DFT results

r2SCAN+rVV10 gives rhombohedral Au3 Cs1 Rb2 Sb2 in R-3m, rhombohedral a vibrational free energy (50 K) of 11 meV/atom, a vibrational free energy (100 K) of -1 meV/atom, a vibrational free energy (200 K) of -41 meV/atom, a vibrational free energy (298 K) of -92 meV/atom, a vibrational free energy (600 K) of -295 meV/atom and a vibrational free energy (1000 K) of -624 meV/atom. r2SCAN predicts that tetragonal europium fluorochloride (EuClF) in P4/nmm, tetragonal has a theoretical least direct gap of 1.11 eV. r2SCAN+rVV10 predicts that monoclinic Ag1 B4 F1 O6 in C2, monoclinic has a highest phonon frequency of 1550 cm-1, a highest longitudinal phonon frequency at gamma of 1548 cm-1, a mean phonon frequency of 628 cm-1, a Debye temperature of the mean phonon frequency of 1204 K, a widest phonon gap of 114 cm-1 and a zero point energy of 116.8 meV/atom. HSE06+SOC gives tetragonal Cu1 Ga3 P2 Se2 in P-4m2, tetragonal a undoped conductivity over relaxation time (a, 900 K) of 0.00054 ×10¹⁸ per Ω m s and a undoped conductivity over relaxation time (c, 900 K) of 0.00035 ×10¹⁸ per Ω m s. r2SCAN+U predicts that tetragonal Fe8 Mn1 O16 Zn3 in P-4m2, tetragonal (at 600 K) has a lattice thermal conductivity (a) of 8.2 W/(m K), a lattice thermal conductivity (b) of 8.2 W/(m K) and a lattice thermal conductivity (c) of 8.2 W/(m K). r2SCAN predicts that monoclinic Ag2 O5 S1 in C2/m, monoclinic (remark: without LO-TO splitting) has a highest zone-center phonon of 1192 cm-1. r2SCAN gives tetragonal Ga1 Ir4 Mg1 Sc2 in P4/mmm, tetragonal a plasma energy (a) of 5.4 eV and a plasma energy (c) of 5.4 eV. HSE06 predicts that ceria (CeO2) in Fm-3m has an electronic permittivity of 5.73, a refractive index of 2.39, a birefringence of 0.000, a reflectance below the gap of 0.169 and an electronic polarisability of 5.87 Å³ per formula unit. In experiments on CeO2 (Fm-3m), the electronic permittivity is 5.31 (fluorite) and the refractive index is 2.18 (at 550 nm). r2SCAN+rVV10 predicts that hexagonal Al1 La3 Mg1 Se7 in P63, hexagonal (at 600 K) has a cubic forces at classical thermal displacements percent of harmonic of 25, a four phonon percent of heat carrying phonons scattering of 9 and a tunnelling percent of conductivity of 26. r2SCAN+rVV10 predicts that tetragonal Al2 As1 Bi1 in I-42d, tetragonal has a mean on site force constant (Al) of 136 N/m, a mean on site force constant (Bi) of 140 N/m and a mean on site force constant (As) of 160 N/m. r2SCAN gives Sc3IrC4 in C2/m a volume of 11.6 Å³/atom. Experimentally, it has a volume of 11.57 Å³/atom (diffraction). r2SCAN+U gives MnF4 in I41/a a formation energy of -2.43 eV/atom. In experiments on MnF4 (phase not stated), the formation enthalpy is -1108 kJ/mol, or -2.297 eV/atom (298 K). r2SCAN gives MgAl2(PO4)2(OH)2·8H2O in P-1 a highest polar longitudinal frequency of 3750 cm-1. r2SCAN predicts that orthorhombic Mg5 S1 Se4 in Immm, orthorhombic has a nearest neighbours (Mg–S) of 2.64 Å and a nearest neighbours (Mg–Se) of 2.70 Å. r2SCAN gives orthorhombic lithium orthothioborate (Li3BS3) in Pnma, orthorhombic an electronic permittivity of 3.57, an ionic permittivity of 2.99, a refractive index of 1.89, a birefringence of 0.219, a reflectance below the gap of 0.095 and an electronic polarisability of 13.9 Å³ per formula unit. r2SCAN gives orthorhombic Al2 Ge1 O4 in Ama2, orthorhombic (at 300 K) a frequency below which heat is carried in 100 nm grains (50%) of 89 cm-1 and a frequency below which heat is carried in 100 nm grains (90%) of 268 cm-1.